Calculated properties

PBEsol gives Hf₃Ti₂Ge₃ in P6₃/mcm a heat of formation of -0.83 eV/atom.
MACE-MPA-0 (machine-learned potential) gives Sn₂C₃Si₃ in P3m1 an elastic modulus C44 of 4.40 GPa.
HSE06@PBE gives InGaO₃ in R3c (+1.6% uniaxial strain along [11-20]) a calculated band gap of 3.27 eV. Experiment gives unstrained InGaO3 (β-Ga2O3 type, C2/m) a band gap of 3.3 eV (approximate).
r2SCAN predicts that ScYAl₂N₄ in P4/mmm has a lowest ω_opt(Γ) (< 0 if imaginary) of -287.7 1/cm.
PBE predicts that β-MoSi2 in P6222 has an elastic modulus C44 of 142.2 GPa, a Poisson's ratio (Voigt–Reuss–Hill average) of 0.209, a longitudinal acoustic velocity (polycrystalline average) of 8.091 km/s, a polycrystalline shear wave velocity of 4.909 km/s and a θD^el of 677.8 K. In the lab, MoSi2 (I4/mmm) shows a Poisson's ratio of 0.17 (298 K, approximate value) and a Debye temperature of 759 K (single crystal, from elastic constants, from pulse-echo elastic constants at room temperature).
LDA predicts that PbGe₃SSe₃ in Pm has a calculated band gap of 0.56 eV.
HSEsol predicts that Cd₃Sn₅O₈ in P4mm has a calculated direct gap Eg,dir of 0.597 eV.
HSE06@PBE gives GaAlSb2 in P-4m2 a calculated direct gap Eg,dir of 0.926 eV.
PBE gives RbNaH₂O₂ in Pm (-3% uniaxial strain along [001], other dimensions held) a total energy per atom referenced to zero strain of 1.341 meV atom⁻¹ and a tension-positive uniaxial stress of -0.795 GPa.
r2SCAN predicts that BaSrHf₂O₆ in Fm3̄m has a volume per atom of 14.3 Å³/atom.
PBE+U gives silver chromium diselenide in R3m (+0.5% biaxial strain in the (0001) plane) a net spin moment of 0.75 μ_B/atom. Measurements on unstrained AgCrSe2 (hexagonal delafossite-type, polar R3m) find a saturation moment per atom of 0.7 μB (single crystal, in a saturating field, pulsed-field magnetization).
r²SCAN+D3(BJ) gives WMoS2Se2 in Cm (-1.5% biaxial strain in the (100) plane) a volume per atom of 18.8 Å³/atom.